Simulation summary

| Compound | Symmetry | experiment | Functional | Remark | Result |
|---|---|---|---|---|---|
| Ga9K7S16 | P-1 | - | hybrid DFT (HSE06) | - | theoretical direct band gap 3.62 eV; theoretical E_g^SOC 3.47 eV |
| ZrTa2O7 | C2/c | - | hybrid DFT (HSE06) | - | theoretical direct band gap 4.99 eV; theoretical E_g^SOC 4.86 eV |
| NaScTe2 | R-3m | band gap 1.2 eV (powder, optical absorption) | hybrid DFT (HSE06) | - | theoretical direct band gap 2.16 eV; theoretical E_g^SOC 1.13 eV |
| Sn3Si | I-42d | - | DFT (r2SCAN) | - | theoretical direct band gap 0.15 eV |
| SnSi2N4 | Fd-3m | - | hybrid DFT (HSE06) | - | theoretical direct band gap 4.00 eV |
| CaLiAs | P63/mmc | - | hybrid DFT (HSE06) | - | theoretical direct band gap 2.15 eV; theoretical E_g^SOC 1.59 eV |
| MgHfSi2O7 | Imma | - | hybrid DFT (HSE06) | - | theoretical direct band gap 5.23 eV |
| CdLi2SiSe4 | P21 | - | hybrid DFT (HSE06) | - | theoretical direct band gap 3.45 eV; theoretical E_g^SOC 3.32 eV |
| Al2InBeAsSe4 | P1 | - | hybrid DFT (HSE06) | - | theoretical direct band gap 2.93 eV; theoretical E_g^SOC 2.84 eV |
| terbium orthophosphate | P21/c | - | hybrid DFT (HSE06) | 4f levels left out | theoretical direct band gap 7.84 eV |
| MgNa2GeO4 | Pc | - | hybrid DFT (HSE06) | - | theoretical direct band gap 5.24 eV; ρ 3.20 g/cm^3; energy relative to competing phases -14 meV/atom |
| pyrite platinum pernitride | - | - | hybrid DFT (HSE06) | - | theoretical direct band gap 2.74 eV; theoretical E_g^SOC 2.44 eV |
| Al3CsSb2Te2 | I-4m2 | - | HSE06+D3 | - | theoretical direct band gap 1.82 eV; theoretical E_g^SOC 1.57 eV; ρ 4.69 g/cm^3; energy relative to competing phases 24 meV/atom |
| ZrPtBa3Se2S4 | Cc | - | HSEsol | - | theoretical direct band gap 2.33 eV; ρ 5.63 g/cm^3; energy relative to competing phases 44 meV/atom |
| WPtO4 | P-1 | - | r²SCAN+U | - | theoretical direct band gap 0.90 eV |
| TaBO4 | I41/amd | density 7.86 g/cm³ (behierite) | hybrid DFT (HSE06) | - | theoretical direct band gap 5.30 eV; theoretical E_g^SOC 5.26 eV; ρ 8.04 g/cm^3; energy relative to competing phases -56 meV/atom |
| aluminium vanadate | P3121 | - | r²SCANh | - | theoretical direct band gap 4.99 eV; ρ 2.55 g/cm^3; energy relative to competing phases 30 meV/atom |
| iron(III) tantalate | Pmma | - | r²SCAN+U | - | theoretical direct band gap 2.09 eV |
| Zr2Y2Ba3Si16N28 | Cmm2 | - | DFT (r2SCAN) | - | theoretical direct band gap 3.18 eV |
| zinc metaarsenite | P4/mnc | - | hybrid DFT (HSE06) | - | theoretical direct band gap 2.70 eV |
| ordered Ba0.5Ca0.5Te | P-3m1 | - | hybrid DFT (HSE06) | - | theoretical direct band gap 2.70 eV; theoretical E_g^SOC 1.76 eV |
| Ba3O4 | I4/mmm | - | hybrid DFT (HSE06) | - | theoretical direct band gap 3.04 eV; theoretical E_g^SOC 2.68 eV |
| Zr3K2N4Te | P4/nmm | - | hybrid DFT (HSE06) | - | theoretical direct band gap 0.84 eV; theoretical E_g^SOC 0.57 eV |
| WNa5SbSe2S6 | P2 | - | hybrid DFT (HSE06) | - | theoretical direct band gap 2.51 eV |